Computed values

Within r2SCAN meta-GGA, GdPd2Ga3 [P6/mmm, hexagonal] (same cell size and shape as GdPd2Al3) is found to have a density of states within about 0.2 eV of the Fermi level of 0.373 states/eV per atom, a spin polarisation near the Fermi level of -8.86 % and a largest spin moment on one atom of 6.843 μB.
When Se (P3121) is measured, the band gap is 1.85 eV. Se [C222_1, orthorhombic] was studied in GW (G0W0@PBE), where its calculated band gap equals 1.46 eV.
Within SCAN+rVV10, Nb2SSeTe2 [P3m1, trigonal] ((0001)-plane biaxial strain: +1%) is found to have a density of states within about 0.4 eV of the Fermi level of 0.725 states/eV per atom.
Within M08-SO, CdTiSi2O7 [C2] (on the lattice of CdZrSi2O7) is found to have a calculated smallest direct gap of 7.688 eV and a median energy of the optical transitions of 14.01 eV.
Pt2CuAgGa4 [Pm, monoclinic] (same cell size and shape as Pt2AgAuGa4) was studied in vdW-DF2, where its density of states within about 0.2 eV of the Fermi level equals 0.304 states/eV per atom.
Within PET-OMat-S (machine-learned potential), Sn2C9Si5 [R3m] is found to have an energy of formation of 0.79 eV/atom.
YMgAl4 [F-43m, cubic] was studied in MS2, where its density of states within about 0.2 eV of the Fermi level equals 0.652 states/eV per atom.
CrCu5 [Cmmm, orthorhombic] was studied in GGA-PBEsol, where its volume equals 11.8 Å³/atom.